First-principles data

Formula & Space group & System & Method & Remark & Result & expt. \\
\hline
ZrTi2N3 & Immm & - & PBEsol+SOC & doubtful: it includes the strain energy of another functional's geometry & formation energy -1.86 eV per atom & - \\
Hf1 O6 Sn1 Sr2 & P4/m & - & DFT-PBE & - & bulk modulus 148 GPa & - \\
SbNbBi2Cl2 & P3m1 & - & PBE+D3(BJ) & - & density of states within about 0.2 eV of the Fermi level 0.559 states/eV per atom & - \\
ordered CdS$_{0.75}$Se$_{0.25}$ & P3m1 & -1% equibiaxial strain in (0001) & DFT-PBE & doubtful & mean electronic relative permittivity 6.611; long-wavelength refractive index (mean over directions) 2.571 & CdS0.75Se0.25 (alloy, P63mc): refractive index 2.32 (film, transmission) \\
ordered ZnS$_{0.8}$Te$_{0.2}$ & I$\bar{4}$m2 & -1.5% equibiaxial strain in (001) & DFT-PBE & - & calculated band gap 1.05 eV & - \\
Ba3 Hf2 O9 Zr1 & P4/mmm & - & SevenNet-l3i5 (machine-learned potential) & - & formation energy -3.33 eV per atom & - \\
Si5 Sn1 & P3m1 & - & PET-MAD-S 1.6 (machine-learned potential) & - & elastic constant C44 39.34 GPa & - \\
HfNbCN & P-6m2 & - & PET-OMAD-S (machine-learned potential) & - & volume 13.3 Å³ per atom & - \\
ZnGaAlSe4 & I-4 & - & r2SCAN+D4 & doubtful: it includes the strain energy of another functional's geometry & formation energy -0.87 eV per atom & - \\
4H-SiC & - & initial space group P63mc, form 1 & SevenNet-l3i5+D3(BJ) (machine-learned potential) & - & formation energy -0.31 eV per atom & formation enthalpy -66.6 kJ/mol, or -0.345 eV/atom (4H) \\
ordered WS$_{1.5}$Te$_{0.5}$ & Imm2 & - & rev-vdW-DF2 & - & mean electron effective mass 0.45 electron masses & - \\
ordered TiSe$_{1.5}$Te$_{0.5}$ & P3m1 & fixed Mo$_{2}$Se$_{3}$Te cell & PBE+D3(BJ) & - & mean distance to the nearest neighbour 2.561 Å; mean distance from the Ti site to its 6 nearest neighbours 2.587 Å & - \\
Au2 Cu1 In3 & P3m1 & - & RPBE & - & density of states within about 0.2 eV of the Fermi level 0.370 states/eV per atom & - \\
Pt1 Ru3 & P$\bar{6}$m2 & -1.5% (0001) biaxial strain, out-of-plane dimension fixed & DFT-PBEsol & - & mean distance to the nearest neighbour 2.613 Å; shortest distance from Pt to its first shell of neighbours 2.667 Å; longest distance from Pt to its first shell of neighbours 2.736 Å & - \\
Mg1 O3 Pb2 & - & isolated sheet, fixed MgSn$_{2}$O$_{3}$ cell & DFT (LDA) & - & electron affinity 2.38 eV & - \\
Nb5P6 & P63/mcm & - & DFT (r2SCAN) & - & formation energy -0.76 eV per atom & - \\